Compound	Space group	System	experiment	Theory	Remark	Maximum zone-center phonon frequency (no LO-TO splitting) [cm⁻¹]
NbAs (niobium arsenide)	I4_1md	-	highest zone-centre phonon = 268.2 cm⁻¹ (non-centrosymmetric body-centred tetragonal (NbAs type), single crystal, 300 K, polarized micro-Raman)	DFT-PBE	without LO-TO splitting	258
hcp Ni	-	+1.6% [1-100] uniaxial strain	-	MACE-MPA-0 (machine-learned potential)	without LO-TO splitting	283
In2Al3P2As3	R3m	at 2 GPa	-	GFN1-xTB (tight binding)	without LO-TO splitting	441
CoCuAl2 intermetallic	P4/mmm	-	-	PET-OMat-S (machine-learned potential)	without LO-TO splitting	354
MgBe2P2 (magnesium beryllium phosphide)	P-3m1	-	-	DFT (r2SCAN)	without LO-TO splitting	530
wurtzite CuI	-	+1% [0001] uniaxial strain	unstrained CuI (F-43m): highest zone-centre phonon = 126 cm⁻¹ (300 K, inelastic neutron scattering)	DFT-PBE	without LO-TO splitting	133
Be12Hf intermetallic	I4/mmm	-	-	PET-OMat-S (machine-learned potential)	without LO-TO splitting	800
L10 TiGa	-	(001) biaxial strain, ε = -2.4%	-	PET-MAD-S 1.6 (machine-learned potential)	without LO-TO splitting	276
BaFe2ZrO6 (barium iron zirconium oxide)	R3	-	-	PET-OMat-S (machine-learned potential)	without LO-TO splitting	641
MgIr2Si	Fm-3m	-	-	vdW-DF-cx	without LO-TO splitting	385
PbSn2SSe2	P-3m1	-	-	DFT-PBEsol	without LO-TO splitting	197
Ta3WO8 (tantalum tungsten oxide)	P2/m	-	-	PET-OMat-S (machine-learned potential)	doubtful: it relaxed to a cell whose proportions differ from the given one's by over 8%; without LO-TO splitting	768
SnIn intermetallic	C2/m	with the lattice vectors of AgIn	-	revPBE	without LO-TO splitting	199
breithauptite (NiSb)	P63/mmc	+2% uniaxial strain along [0001], other dimensions held	-	MACE-MPA-0 (machine-learned potential)	without LO-TO splitting	222
ZB InP	-	-	highest zone-centre phonon = 308.2 cm⁻¹ (zincblende, 4.2 K, quoted from earlier work)	PET-OMat-S (machine-learned potential)	without LO-TO splitting	284
CdZnS2	P3m1	+1% biaxial strain in the (0001) plane	-	DFT-PBEsol	without LO-TO splitting	331